Calculations on the (100) surface of Ac4CoCl5 (Immm) (8.0 Å film) with r2SCAN yield a calculated E_gap of 0.3 eV.
Calculations on tetragonal Zr2Pt2GaBi (110) (I-42d) (11.2 Å slab) with r2SCAN+rVV10 (remark: doubtful: the gap is so narrow that the bands may be crossed or inverted) yield a calculated E_gap of 0.0 eV.
With r2SCAN+D3(BJ)-ATM, we obtain for monoclinic InAl3P3As (Cm) a calculated E_gap of 1.8 eV.
With HISS, we obtain for a two-dimensional structure of monoclinic Sb2SSeTe (C2/m) (thickness of 3 layers) a calculated E_gap of 0.5 eV.
Calculations on monoclinic Au2Ag7Ga2 (010) (C2/m) (12.0 Å slab) with HSE06 yield a calculated E_gap of 0.0 eV.
Calculations on the (10-11) surface of Au2Sn3 (R-3c) (5.9 Å film) with HSE06 yield a calculated E_gap of 0.0 eV.
With PBEsol, we obtain for hexagonal Yb3AuIn3Ge2 (10-10) (P-62m) (12.6 Å slab) a calculated E_gap of 0.0 eV. Measurements on bulk Yb3AuIn3Ge2 (P-62m) find a band gap of 0 eV (metallic, no gap).
Calculations on a thin film exposing the (100) face of CeCoGeH (~10 Å thick, outermost Ce replaced by La) with PBEsol yield a calculated E_gap of 0.0 eV.
With HSEsol, we obtain for orthorhombic MgHgZnS3 (Imm2) a calculated E_gap of 2.1 eV.
With optB88-vdW, we obtain for the (0001) surface of Ni3In (P63/mmc) (8.3 Å film) a calculated E_gap of 0.0 eV. In the lab, bulk Ni3In (P63/mmc) shows a band gap of 0 eV (a metal, no gap).
With HSE06, we obtain for tetragonal Pt4Ni3Sn (100) (I4/mmm) (7.8 Å slab) a calculated E_gap of 0.0 eV.
With r2SCAN, we obtain for the (010) surface of AgHg2InS4 (Cm) (10.3 Å film) a calculated E_gap of 1.2 eV.
With r2SCAN, we obtain for α-vanadium pentoxide (100) (8.8 Å slab) a calculated E_gap of 1.8 eV. In the lab, bulk V2O5 (Pmmn) shows a band gap of 2.3 eV.
With HSE06+D3, we obtain for a two-dimensional structure of rhombohedral MoSSe (R3m) (number of layers: 1) a calculated E_gap of 2.2 eV. In experiments on MoSSe (P3m1), the optical gap is 1.68 eV (film, 1 layer, photoluminescence).
With HSE06, we obtain for monoclinic FeCo4Ge (C2/m) a calculated E_gap of 0.0 eV.
With HSE06, we obtain for ramsdellite titanium dioxide (100) (14.1 Å slab) a calculated E_gap of 4.3 eV. When bulk TiO2 (anatase, I41/amd) is measured, the band gap is 3.2 eV.
Calculations on rhombohedral MgPb4S2Se3 (R3m) with vdW-DF2 yield a calculated E_gap of 0.5 eV.
With HSE12, we obtain for tetragonal RhPdZnGa (110) (P4mm) (6.4 Å slab) a calculated E_gap of 0.0 eV.
Calculations on rhombohedral Ba3SiGe2O9 (R-3m) with DD-PBE0 yield a calculated E_gap of 4.1 eV.
Calculations on tetragonal YPd2Zn4 (P4_2/mnm) with HISS yield a calculated E_gap of 0.0 eV.
With optB88-vdW, we obtain for tetragonal Mg5In2Ga (100) (I4/mmm) (11.1 Å slab) a calculated E_gap of 0.0 eV.
Calculations on a two-dimensional structure of trigonal AlAsSiS (P3m1) (thickness of 3 layers) with HSEsol yield a calculated E_gap of 0.9 eV.
Calculations on monoclinic RbKAgAs (P2_1/m) with HSE06 yield a calculated E_gap of 1.8 eV.
Calculations on RuAl2 (Fddd) with HLE16 yield a calculated E_gap of 0.0 eV. In experiments on RuAl2 (Fddd), the band gap is 0.3 eV (polycrystal, 95% dense, Arrhenius fit of resistivity above 500 K).
Calculations on tetragonal Pt8Al (100) (I4/mmm) (4.1 Å slab) with HSE06 yield a calculated E_gap of 0.0 eV.
Calculations on tetragonal BaCu2Sb2 (100) (P4/nmm) (6.9 Å slab) with HISS yield a calculated E_gap of 0.0 eV.
With HSE06, we obtain for L12 NbRh3 (311) (7.0 Å slab) a calculated E_gap of 0.0 eV.
Calculations on monoclinic YFeF6 (100) (C2/m) (7.9 Å slab) with HISS yield a calculated E_gap of 3.7 eV.
Calculations on the (0001) surface of Cu3Si (P63/mmc) (10.2 Å film) with PBEsol+D3(BJ)-ATM yield a calculated E_gap of 0.0 eV.
Calculations on the (101) surface of Hf4GeSi (P4/mcc) (4.1 Å film) with HSE06 yield a calculated E_gap of 0.0 eV.
With HSE12s, we obtain for orthorhombic Sr2CaAu (010) (Pnma) (5.2 Å slab) a calculated E_gap of 0.0 eV.
Calculations on orthorhombic ordered In0.75Ga0.25As (Amm2) with GW (G₀W₀@HSE06) yield a calculated E_gap of 0.7 eV. Experimentally, In0.75Ga0.25As (alloy, F-43m) has a band gap of 0.57 eV (12 K, band-to-band photoluminescence peak).